## aluminum gallium nitride AlGa2N3 (Cmc21), keeping the AlIn2N3 lattice
PBEsol results
remark: without LO-TO splitting
top zone-centre optical mode: 551 1/cm

## Pb3Ge5Se2Te6 (Cm), -1% [100] uniaxial strain
r²SCAN results
remark: doubtful
orientationally averaged effective hole mass (harmonic average): 0.288 m_e

## Ga7N2P5 (I-4m2), +2.25% [001] uniaxial strain
PBEsol results
remark: doubtful: the gap is so narrow that the bands may be inverted
electron effective mass m*: 0.06 m_e

## calcium aluminum sulfide Ca2Al2S5 (P-3m1)
rSCAN results
electron effective mass m*: 0.31 m_e

## BaTiAs2O8 (C2/m)
HSE06+BSE results
median of the optical transition energies: 8.067 eV

## silver gold tin antimonide Ag4AuSnSb2 (P-4m2)
PET-MAD-S 1.6 (machine-learned potential) results
mean atomic volume: 21 Å3/atom

## intermetallic Fe5SnAl4 (P4/mmm)
SevenNet-l3i5 (machine-learned potential) results
Voigt–Reuss–Hill shear modulus: 81.82 GPa
Young's modulus E in the Hill approximation: 212.5 GPa
elastic stiffness constant C11: 271.0 GPa
elastic stiffness constant C12: 128.9 GPa
elastic stiffness constant C13: 134.1 GPa
elastic stiffness constant C33: 246.1 GPa

## hafnium tin sulfide HfSn2S6, two-dimensional crystal, +2.4% in-plane biaxial strain
SCAN results
ionization energy: 7.1 eV

## titanium zirconium carbide TiZr2C2 (Immm), (001) biaxial strain, ε = +1%
PBEsol results
mean density of states in a window of roughly ±0.2 eV centred on EF: 0.509 states/eV per atom
total energy per atom referenced to zero strain: 3.688 meV/atom
half-trace of the in-plane stress tensor (compression negative): 4.139 GPa

## intermetallic Sc2In (I4/mmm)
AM05 results
mean density of states in a window of roughly ±0.2 eV centred on EF: 1.169 states/eV per atom
average Fermi velocity: 2.203 10⁵ m/s

## AlIn2GaP3Sb (Pm), +0.8% biaxial strain in the (001) plane
PBEsol results
theoretical band-gap energy: 0.4 eV

## ruthenium gold oxide RuAu2O5 (I4mm)
LDA results
theoretical band-gap energy: 0.0 eV

## rutile tungsten(IV) oxide
optB88-vdW results
mean atomic volume: 11 Å3/atom
measured: WO2 (P21/c): volume 11.09 Å³/atom (diffraction)

## LaY2RhPd2Sn3 (Amm2)
WC results
mean density of states in a window of roughly ±0.2 eV centred on EF: 0.529 states/eV per atom

## intermetallic W2Cu5Pt7Ni2 (I-42m)
PBEsol results
E_form: -0.1 eV atom⁻¹

## intermetallic FeNi5 (C2/m)
EAM (force field) results
mean atomic volume: 11 Å3/atom

## Sc4SiGe3 (P-1), 50% unlike-species pairs, P-1 ordering
TM results
remark: doubtful: it includes the strain energy of another functional's geometry
energy relative to the ordered Cm structure: -0.869 meV/atom

## platinum zirconium oxide Pt3ZrO (Pm-3m), keeping the Ti3ZrO lattice
r2SCAN+rVV10 results
theoretical band-gap energy: 0.0 eV

## C6H4Br2O2Se (Pc), at 2 GPa
r2SCAN+D3(BJ) results
lowest optical-branch frequency at the BZ center (negative for an imaginary mode): 30.59 1/cm

## strontium hafnium ruthenium oxide Sr2HfRuO6 (C2/m), at 10 GPa
r²SCAN results
mean density of states in a window of roughly ±0.2 eV centred on EF: 0.260 states/eV per atom
spin polarisation in the vicinity of the Fermi level: -100 %
highest spin magnetic moment among all atomic sites: 1.442 Bohr magnetons

## full-Heusler MnCo2Sn, +3% [110] uniaxial strain
LDA results
mean atomic volume: 13 Å3/atom
measured: unstrained MnCo2Sn (Fm-3m): volume 13.57 Å³/atom (diffraction)

## intermetallic La3Al2In4 (C2/m)
HSE06 results
mean atomic volume: 27 Å3/atom

## BaBe2CdB2O6F2 (P-3)
HSE06+BSE results
binding energy of the first direct exciton: 1.180 eV
n_BSE(589 nm): 1.734

## Pt3Se4Te2 (Cm), at 4.5 GPa
HSE06 results
mean density of states in a window of roughly ±0.2 eV centred on EF: 0.211 states/eV per atom

## intermetallic MnFeCoNi5 (Amm2)
v2-sregTM results
net magnetic moment μ: 1.4 μ_B/atom

## scandium silicide Sc8Si (I4/mmm)
r²SCAN results
ρ: 3.144 g/cm³
average distance from each atom to its closest neighbor: 3.074 angstrom
lattice parameter along the a axis: 9.875 angstrom
length of lattice vector c: 4.200 angstrom
⟨d⟩ from the Sc site to its 12 NNs: 3.199 angstrom

## magnesium aluminum phosphide MgAl2P2 (P63/mmc)
HSE06 results
theoretical min. direct gap: 2.208 eV

## intermetallic Ti2NbCo6Ni3 (R3m)
SevenNet-l3i5 (machine-learned potential) results
elastic stiffness constant C44: 50.13 GPa
polycrystalline Poisson's ratio ν (Hill average): 0.360
isotropic aggregate VP: 5.526 km/s
transverse sound velocity vt of the polycrystalline aggregate: 2.588 km/s
Debye temperature ΘD from the average sound velocity: 381.0 K

## intermetallic Nb5Ni (Cmmm)
SOGGA results
mean density of states in a window of roughly ±0.2 eV centred on EF: 1.018 states/eV per atom

## beryllium iron germanide Be4FeGe (F-43m)
PET-OMat-S (machine-learned potential) results
isotropic aggregate VP: 7.869 km/s
transverse sound velocity vt of the polycrystalline aggregate: 4.933 km/s
Debye temperature ΘD from the average sound velocity: 778.9 K

## PtNiF2 (R-3m), +1.2% biaxial strain in the (0001) plane
rev-vdW-DF2 results
mean density of states in a window of roughly ±0.2 eV centred on EF: 0.715 states/eV per atom
average Fermi velocity: 2.668 10⁵ m/s
spin polarisation in the vicinity of the Fermi level: 3.13 %
highest spin magnetic moment among all atomic sites: 1.602 Bohr magnetons
total energy per atom referenced to zero strain: 2.223 meV/atom
half-trace of the in-plane stress tensor (compression negative): 2.360 GPa

## barium niobium phosphide BaNbP2 (R-3m)
LAK results
mean density of states in a window of roughly ±0.2 eV centred on EF: 0.593 states/eV per atom
average Fermi velocity: 3.894 10⁵ m/s